crystal & space group & case & method & remark & result & lab value \\
\hline
Co$_4$PtAl$_5$ & P4/mmm, No. 123 & - & PBEsol & - & c$_{33}$ 273.7 GPa; c$_{44}$ 126.8 GPa; ν$_H$ 0.263; polycrystalline longitudinal elastic wave velocity v$_l$ 6.587 km/s; shear sound speed (polycrystalline) 3.735 km/s; Debye temperature derived from elastic moduli 542.1 K & - \\
Pt$_6$Al$_7$InSi & P1, No. 1 & - & LDA & doubtful: it includes the strain energy of another functional's geometry & energy of mixing ΔE$_{mix}$ (reference states: Pt$_6$In$_8$Si and Pt$_6$Al$_8$Si, both in space group R$\bar{3}$) 15.65 meV/atom & - \\
D024 TiPt3 & P63/mmc & (0001) surface, 15.7 Å film & HSEsol & - & computed VBM–CBM gap 0.00 eV & - \\
Rh3Cu & I4/mmm & - & r²SCAN & - & lattice constant a 3.748 angstrom; unit cell dimension c 15.13 angstrom; calculated density 11.63 g cm⁻³; average nearest-neighbour interatomic distance 2.650 angstrom; shortest interatomic contact 2.650 angstrom & - \\
Ba2Zr3O8 & C2/m & (110) surface, 11.5 Å film & rigid-ion Morse (force field) & - & surface energy 1.26 J m-2 & - \\
Nb$_4$VGa$_3$ & I4/mcm, No. 140 & (101) slab, 8.9 Å film & PBEsol & - & workfunction 4.15 eV & - \\
BaSrRhO$_3$ & C2/m, No. 12 & (100) slab, 13.0 Å film & r²SCAN & - & average nearest-neighbour interatomic distance 2.214 angstrom; extent of the slab's atomic coordinates along the surface normal 10.77 angstrom; shortest interatomic contact 1.931 angstrom & - \\
Co$_2$Ni$_3$Cu$_2$ & I4mm, No. 107 & (100) slab, 6.1 Å film & PBEsol & - & density of states N(E) averaged over approximately E$_F$ ± 0.2 eV 1.030 states/eV per atom; spin polarisation near the Fermi level -65.02 %; largest on-site spin moment 1.921 μB & - \\
Hf$_2$Sn & I4/mmm, No. 139 & (001) slab, 19.2 Å film & r2SCAN+rVV10 & - & computed VBM–CBM gap 0.00 eV & - \\
SrZn$_2$Ge$_2$ & P4/nmm, No. 129 & (100) slab, 4.3 Å film & PBEsol & - & workfunction 3.76 eV & - \\
Pt2Al & Fm-3m & Ir substituting for Pt, 1 in 16 & MACE-MPA-0 (machine-learned potential) & - & ΔE$_{sub}$ 0.94 eV & - \\
NpCuPO & P4/nmm, No. 129 & - & HSE06 & - & net spin moment 0.75 μB/atom & - \\
Mg$_2$TaN$_3$ & C2/c, No. 15 & (110) slab, 5.0 Å film & HSEsol & - & computed VBM–CBM gap 2.87 eV & - \\
Fr$_2$MoOCl$_5$ & I4mm, No. 107 & - & HSE06 & - & lattice constant a 7.495 angstrom; unit cell dimension c 10.66 angstrom; calculated density 4.079 g cm⁻³; average nearest-neighbour interatomic distance 2.556 angstrom; shortest interatomic contact 1.661 angstrom & - \\
RuCu$_2$Al$_6$ & P$\bar{3}$m1, No. 164 & (0001) slab, 10.2 Å film & optB88-vdW & - & density of states N(E) averaged over approximately E$_F$ ± 0.2 eV 0.468 states/eV per atom & - \\
Ga$_2$AlSb$_3$ & P31m, No. 157 & substitutional bismuth impurity at the antimony site (next to 4 Ga), 1 in 18 & SevenNet-0 (machine-learned potential) & - & ΔE$_{sub}$ 0.31 eV & - \\
Ca2Cu2PAs & P-6m2 & (11-20) surface, 8.1 Å film & HSE06 & - & EA 2.68 eV & - \\
NbPt$_9$Zn$_2$ & P4/mmm, No. 123 & neutral platinum vacancy (site 2 of 4), 24-atom cell, from the pure elements & r2SCAN+SOC & doubtful: it includes the strain energy of another functional's geometry & formation energy 1.23 eV & - \\
Ga$_2$Te$_2$S$_3$ & C2/m, No. 12 & - & r2SCAN+D3(BJ) & doubtful & hole effective mass m$_h$* harmonically averaged over directions 0.227 m_0; ν$_H$ 0.242 & - \\
RuIrNi2Al4 & R-3m & Pt substituting for Ir, 1 in 4 & PBEsol & - & ΔE$_{sub}$ -0.14 eV & - \\
ZnAl$_2$O$_4$ spinel & Fd$\bar{3}$m, No. 227 & substitutional beryllium impurity at the zinc site, 1 in 8 & r²SCAN & - & ΔE$_{sub}$ -1.77 eV & - \\
ZrNi3S3 & R-3 & Al substituting for Ni, 1 in 12 & r²SCAN & doubtful: it includes the strain energy of another functional's geometry & ΔE$_{sub}$ -0.01 eV & - \\
NiIn$_6$Bi$_2$ & P$\bar{6}$2m, No. 189 & (10$\bar{1}$0) slab, 6.9 Å film & HSE06 & - & workfunction 4.23 eV & - \\
ordered Mg$_{0.5}$Zn$_{0.5}$O & I$\bar{4}$2d, No. 122 & substitutional manganese impurity at the zinc site, under +0.75% of biaxial strain in the (001) plane, 1 in 8 & HSE06 & doubtful & computed largest gap near E$_F$ 2.429 eV & Mg0.5Zn0.5O (alloy, P63mc): band gap = 4.5 eV (film) \\